Within a Pourbaix diagram (r2SCAN, with tabulated energies of ions and oxides), HfZr5N5 (space group No. 12) (pH: 1) is found to have a driving force to decompose in water at pH 1 and 0.3 V of 2.44 eV per atom, a share of its atoms other than O and H that dissolve or leave as gas at pH 1 and 0.3 V of 46 % and a volume of the solids with oxygen that it turns into at pH 1 and 0.3 V, over its own of 1.5.

a (0001)-oriented ternary skutterudite Rh2Ge3S3 surface (space group No. 148) was studied in r2SCAN, where its surface energy equals 1.01 J/m2.

Within r2SCAN+rVV10, RbCu2I3 (space group No. 62) is found to have a formation energy of -0.69 eV/atom.

Sr2CaMoO6 (space group No. 14) was studied in r2SCAN, where its formation energy equals -2.93 eV/atom.

BiAuO2 (space group No. 166) was studied in r2SCAN, where its bulk modulus equals 108 GPa.

Within r2SCAN, KMgAsO4 (space group No. 33) is found to have a formation energy of -2.12 eV/atom.

C on N's site in Ge3N4 (space group P31c) was studied in the study of a defect (r2SCAN, along one configuration coordinate), where its defect's Huang-Rhys factor equals 12.1 and its room-temperature width of the acceptor's emission band equals 0.537 eV.

The (10-10) surface of Zr5ZnPb3 (space group P63/mcm) was studied in r2SCAN (remark: on (10−10), with the saddle 0.45 eV below the gas), where its barrier to splitting gaseous H2O in r2SCAN equals 0.00 eV.

Within RPBE, a (3 1 1)-oriented Fe3Co surface (space group No. 123) is found to have a work function of 4.01 eV.

Within r2SCAN+rVV10, a (1 1 0)-oriented ordered Mg0.25Hg0.25Zn0.5Se surface (space group No. 121) is found to have a surface energy of 0.50 J/m2.

Within r2SCAN, PrZrO2N (space group No. 14) is found to have a formation energy of -2.99 eV/atom.

Within r2SCAN+U, NaFeO2 (space group No. 33) is found to have a largest atomic moment of 3.70 μB, a magnetisation of 0.00 T and a lead of parallel spins over the best other order of -282 meV per magnetic atom. Experiment gives NaFeO2 (Pna21) an ordered moment of 4.2 μB (β, for Fe, 290 K). Experiment gives NaFeO2 (R-3m) a saturation moment per atom of 1.25 μB (in a saturating field, pulsed-field magnetization to 25 T).

ordered MgSe0.5S0.5 (space group No. 166) was studied in HSEsol, where its net magnetic moment equals 0.00 μB/atom.

Within the study of a defect (r2SCAN+rVV10, against HSE06's band edges), a Sn-for-vanadium substitution in beta-V2O5 (space group No. 11) is found to have a defect's formation energy in mid-gap, under the growth that favours it of 2.21 eV.

A Ti-for-Pt substitution in PtN2 (space group No. 205) was studied in r2SCAN, against HSE06's band edges, where its defect's acceptor level, above the valence-band top equals 1.48 eV and its defect's deepest level, from the nearer band edge equals 0.97 eV.

Within r2SCAN+rVV10, Nd4AsTe3 (space group No. 65) is found to have a volume of 30.7 Å³/atom.

wurtzite InSb (space group No. 186) was studied in r2SCAN+rVV10, where its formation energy equals -0.19 eV/atom. Measurements on InSb (ZnS type, F-43m) find a formation enthalpy of -30.7 kJ/mol (298 K).

a (1 1 2)-oriented La16TiPd15Sb32 surface (space group No. 121) was studied in r2SCAN+rVV10, where its surface energy equals 0.95 J/m2.

TiS3 (space group No. 11) was studied in r2SCAN+rVV10, where its volume equals 18.6 Å³/atom. Experiment gives it a volume of 18.12 Å³/atom (293 K, diffraction).

Within r2SCAN+rVV10, Bi2MgTiO6 (space group No. 7) is found to have a net magnetic moment of 0.00 μB/atom.

Within HSE06, ScSbS3 (space group No. 11) is found to have a calculated least direct gap of 2.06 eV and a calculated band gap with spin-orbit coupling of 1.78 eV.

CaC2O2N2 (space group No. 161) was studied in r2SCAN+rVV10, where its density equals 2.73 g/cm³, its energy above competing phases equals -5 meV/atom and its cohesive energy equals 6.10 eV/atom.

Within r2SCAN, interstitial Cu in GdGaO3 (space group Pnma) is found to have a volume that one added Cu atom takes up of 24.4 Å³ and a change of the cell's net moment with one Cu atom added of 1 μB.

Within r2SCAN, a (2 1 1)-oriented Zr4Os2C surface (space group No. 227) (remark: on the first side of (211), next to Os and Zr) is found to have an energy of H2's fragments side by side in r2SCAN of -2.21 eV.

Within r2SCAN+U, Ca5VO6 (space group No. 12) is found to have a calculated least direct gap of 2.41 eV.

A P interstitial defect in CaO was studied in r2SCAN, against HSE06's band edges, where its defect's donor level, below the conduction-band bottom equals 2.52 eV, its defect's acceptor level, above the valence-band top equals 2.80 eV and its defect's deepest level, from the nearer band edge equals 2.52 eV.

Sr3Ti6SnO16 (space group No. 1) (NSP calculation) was studied in HSE06, where its volume equals 13.4 Å³/atom.

Within r2SCAN, Ti5Ga3Al (space group P63/mcm) is found to have a volume of 15.9 Å³/atom.

Within r2SCAN+rVV10, YZnSn2 (space group No. 129) is found to have a net magnetic moment of 0.00 μB/atom.

Zn2SiO4-II was studied in a hybrid's calculation of manganese's light (HSE06 ΔSCF on r2SCAN+U's structure, scaled to measurement), where its energy of Mn²⁺'s emission equals 2.299 eV.

Ba2ZnSb2 (space group No. 72) (start: r²SCAN) was studied in GW (G0W0@r2SCAN), where its calculated band gap equals 0.97 eV.

Within r2SCAN, AgAuS (space group No. 11) is found to have a net magnetic moment of 0.00 μB/atom.